Calculated properties

matlockite-type barium fluorobromide (P4/nmm, no. 129) was studied in r2SCAN+rVV10, where its mean atomic volume equals 24.9 Å³/atom. In experiments on BaBrF (P4/nmm), the volume is 25.20 Å³/atom (diffraction).